crystal & space group & case & observed & theory & remark & result \\
\hline
SbBP₂ & P3̄m1, trigonal & with the lattice vectors of AlBP₂ & - & PBE+D3(BJ) & - & DOS within ~0.2 eV of E_F 0.310 states/eV per atom \\
LiPd2FeO4 & C2/m & +2% biaxial strain in the (010) plane & - & DFT (PBE) & - & V/N 10.9 A^3/atom \\
Fe₃Ga & Fm3̄m, cubic & with the lattice vectors of Fe₃Si & - & DFT-LDA & - & net spin moment 1.39 μB/atom \\
ScGaAs₂ & P3m1, trigonal & - & - & DFT (PBEsol) & - & formation energy per atom -0.52 eV per atom \\
PbCd₂F₆ & I4/mmm, tetragonal & -1.5% (001) biaxial strain & - & PET-MAD-S 1.6 (machine-learned potential) & - & E_strained − E_unstrained 3.263 meV atom⁻¹; direction-averaged in-plane stress σ_ip (positive for tension) -2.456 GPa \\
ordered As₂Se₀.₅S₀.₅ & P3̄m1, trigonal & - & - & r2SCAN+D3(BJ) & - & formation energy per atom -0.02 eV per atom \\
cubic ruthenium tetroxide & - & external pressure of 2 GPa & - & rev-vdW-DF2 & - & theoretical minimum direct band gap 2.203 eV \\
ordered Cd₀.₅Zn₀.₅ClBr & Cm, monoclinic & +3% (100) biaxial strain & - & DFT-LDA & - & effective mass of electrons 0.29 m₀ \\
La2Ag17 & R-3m & - & - & r2SCAN meta-GGA & - & V/N 19.8 A^3/atom \\
Sr₂TiFeO₆ & P4/mmm, tetragonal & - & - & r2SCAN meta-GGA & - & net spin moment 0.37 μB/atom \\
NbZrN₂ & P6̄m2, hexagonal & - & - & LAK & - & V/N 11.8 A^3/atom \\
lithium hexafluoroarsenate & R3̄, rhombohedral & - & highest zone-centre phonon 712 cm⁻¹ (powder, infrared absorption) & DFT (PBE) & without LO-TO splitting & maximum zone-center phonon frequency (no LO-TO splitting) 642 cm-1 \\
SnFe₃Ge₂ & P6̄m2, hexagonal & nonmagnetic calculation & - & DFT-LDA & doubtful: it includes the strain energy of another functional's geometry & relative energy vs. the run started from ferromagnetic order 271.1 meV per Fe atom \\
cobalt disilicide & P4/mmm, tetragonal & - & - & DFT (PBE) & - & DOS within ~0.2 eV of E_F 0.550 states/eV per atom; largest local spin magnetic moment μ_spin 0.179 Bohr magnetons \\
rutile vanadium dioxide & - & rutile-type starting structure & - & DFT (PBEsol) & - & net spin moment 0.33 μB/atom \\
Si₂GeO₆ & C222, orthorhombic & uniaxial strain ε = +0.8% along [100] & - & HSE06@PBE & - & theoretical minimum direct band gap 6.462 eV \\
CsNaTa2O6 & P4/mmm & - & - & HSE06@PBE & - & theoretical E_gap 3.80 eV \\
karrooite (magnesium dititanate) & - & +1% (001) biaxial strain & - & DFT (PBE) & - & first-shell O bond distance (max.) 2.082 Å; strain perpendicular to the (001) plane -0.747 % \\
α-iron & - & - & shear modulus 81.4 GPa (polycrystal, 293 K, soft), Young's modulus 206 GPa (293 K), C11 237 GPa (α, bcc, single crystal, 298 K), C12 140 GPa (α, 298 K), C44 112 GPa (bcc, extrapolated to 0 K), Poisson's ratio 0.28 (α, 293 K) & PET-OMat-S (machine-learned potential) & - & polycrystalline shear modulus in the Voigt-Reuss-Hill approximation 81.78 GPa; modulus of elasticity (Hill average) 200.8 GPa; C11 204.1 GPa; C12 82.03 GPa; C44 99.46 GPa; Poisson's ratio (Hill) 0.227 \\
InSc₅N₆ & P6̄m2, hexagonal & - & - & B3LYP & - & theoretical E_gap 2.63 eV \\
Au₂PbGeSe₄ & I4̄, tetragonal & - & - & DFT (PBE) & - & formation energy per atom -0.13 eV per atom \\
VPtTe₄ & P2/m, monoclinic & - & - & DFT (PBEsol) & - & DOS within ~0.2 eV of E_F 0.597 states/eV per atom; spin polarisation of the electronic states near the Fermi level 47.33 %; largest local spin magnetic moment μ_spin 1.564 Bohr magnetons \\
Pb2BiNbO6 & Pmm2 & - & - & DFT (PBEsol) & - & formation energy per atom -1.71 eV per atom \\
YAlO3 & R-3c & +0.75% biaxial strain in the (0001) plane & - & SevenNet-0+D3(BJ) (machine-learned potential) & without LO-TO splitting & maximum zone-center phonon frequency (no LO-TO splitting) 745 cm-1 \\
NbBi₂O₆ & Pbca, orthorhombic & external pressure of 20 GPa & NbBi2O6 (Pbca): a = 5.426, b = 16.656, c = 5.428 Å (295 K, diffraction, on the paper's own axes) & r2SCAN meta-GGA & - & lattice parameter a 5.271 Å; lattice parameter b 5.133 Å; lattice constant c 15.33 Å; mass density 9.716 g cm⁻³; mean nearest-neighbour (NN) spacing 2.060 Å; d_min(Bi–first shell) 2.214 Å \\
SbI3 & P63 & - & SbI3 (R-3): band gap 2.3 eV & AM05 & - & theoretical E_gap 1.81 eV \\
MgTe₃ & P4̄2₁m, tetragonal & -3% (001) biaxial strain & - & DFT (PBEsol) & - & V/N 31.9 A^3/atom \\
MgZnO2 & R-3m & +1% biaxial strain in the (0001) plane & - & rigid-ion Morse (force field) & - & V/N 9.4 A^3/atom \\
RhCo2Pt3 & P4/mmm & +1% uniaxial strain along [100] & - & MACE-MPA-0 (machine-learned potential) & - & E_strained − E_unstrained 1.247 meV atom⁻¹; stress along the uniaxial loading direction (positive for tension) 2.786 GPa \\
Pr4Co5P5 & Cmcm & - & - & DFT (PBE) & 4f levels left out & theoretical E_CBM − E_VBM over the mesh k-points only (may exceed the true E_g, taken as 0 if below 0.1 eV) 0.00 eV \\
L12 AuCu₃ & - & - & volume 13.08 Å³/atom (diffraction) & DFT (PBEsol) & - & V/N 12.8 A^3/atom \\
beta-platinum(II) iodide & P2₁/c, monoclinic & shear strain of +4.5% between the [100] and [010] directions & - & GLLB-SC & - & theoretical minimum direct band gap 1.512 eV \\